First-principles data

compound; space group; case; theory; remark; result; experiment
antifluorite Na2Te; -; (111) facet, 12.3 Å thick; PBE0@PBE; -; electron affinity (EA) 1.32 eV; -
InGaS2; P-6m2; -; HSE06@PBE; -; "calculated largest eigenvalue gap in the neighborhood of the Fermi level 1.819 eV; calculated energy gap between occupied and unoccupied states 1.819 eV"; -
NaZnAs; P4/nmm; Pb dopant on a Zn site (Pb_Zn), 1 in every 8 substituted; PBEsol; -; calculated energy gap between occupied and unoccupied states 0.000 eV; -
Cu2AlSn; P-6m2; neutral Cu-on-Sn antisite defect (Cu_Sn), supercell size: 32 atoms, reference: pure elements; PBEsol; doubtful; formation enthalpy 1.43 eV; -
InAlN2; I-42d; (110) facet, 10.0 Å thick; HSE06@PBE; -; electron affinity (EA) 4.06 eV; -
MgSiO3; C2/m; -; PBE+D4; -; "calculated largest eigenvalue gap in the neighborhood of the Fermi level 4.621 eV; calculated energy gap between occupied and unoccupied states 4.621 eV"; MgSiO3 (enstatite, Pbca): band gap 8.8 eV (300 K, normal-incidence specular reflectance)
AgAl4; C2/m; (100) facet, 8.2 Å thick; LDA; -; density of states N(E) averaged over approximately EF ± 0.2 eV 0.316 states/eV per atom; -
Mg3ZnO4; R-3m; -; r2SCAN; -; calculated smallest direct gap 4.119 eV; -
3R-NbS2; -; sheet, 2-layer-thick film; LDA; -; density of states N(E) averaged over approximately EF ± 0.2 eV 0.844 states/eV per atom; -
Hf3ZrN4; P4/mmm; neutral Zr-on-Hf antisite defect (Zr_Hf) (site 2 of 2), supercell of 32 atoms; PBEsol; -; density of states N(E) averaged over approximately EF ± 0.4 eV 0.311 states/eV per atom; -
Ga2Te5; I4/m; (100) facet, 11.8 Å thick; PBE; -; surface energy σ 0.20 J/m²; -
YScInN3; Imm2; (010) facet, 9.5 Å thick; PBE; -; "mean nearest-neighbour distance 2.276 Å; film thickness (nucleus to nucleus) 7.130 Å; shortest interatomic distance 2.194 Å"; -
hexagonal La2O3; -; neutral vacant O site (Vac_O) (6-fold site), supercell of 30 atoms; HSE06@PBE; -; "calculated largest eigenvalue gap in the neighborhood of the Fermi level 4.038 eV; calculated energy gap between occupied and unoccupied states 1.150 eV"; undoped La2O3 (P-3m1): band gap 5.5 eV (optical edge)
fergusonite YNbO4; C2/c; (110) surface, 9.5 Å film; HSE06@PBE; -; electron affinity (EA) 1.11 eV; -
TiP-type ZrAs; -; neutral H at an interstitial site (H_i), supercell of 32 atoms; r2SCAN; -; density of states N(E) averaged over approximately EF ± 0.4 eV 0.362 states/eV per atom; -
InGaNAs; P3m1; (11-20) facet, 7.5 Å thick; PBEsol; -; surface energy σ 0.53 J/m²; -
TiTaSi4; F222; -; PBEsol; -; "cell parameter a 4.777 Å; b-axis lattice constant 8.249 Å; c 8.567 Å"; -
YFe2Si2; I4/mmm; (100) facet, 3.9 Å thick; PBEsol; doubtful; calculated VBM–CBM gap 0.00 eV; -
BaMg2N2; -; (110) film, approximately 11 Å thick, indexed in the ordered unit cell, with Ca on the outermost Ba sites; HSE06; -; ionization potential 3.84 eV; -
Cd2Zn4S3Te3; Cm; -; MACE-MPA-0 (machine-learned potential); -; V/N 26.7 Å3/atom; -
LaAgTa2O7; I-4m2; Nb substituting for Ta, 1 in 8; r2SCAN; -; "calculated largest eigenvalue gap in the neighborhood of the Fermi level 1.702 eV; calculated energy gap between occupied and unoccupied states 1.702 eV"; -
Ag2Al5; R-3m; neutral N at an interstitial site (N_i), silver-rich, 28 atoms/cell; PBE; doubtful: it includes the strain energy of another functional's geometry; formation enthalpy -0.74 eV; -
W3Mo2; C2/m; (110) surface, 4.2 Å film; PBEsol; -; work function 4.36 eV; -
C; R-3; (10-11) facet, 10.3 Å thick hydrogen-passivated film; HSE06@PBE; -; electron affinity (EA) 0.79 eV; -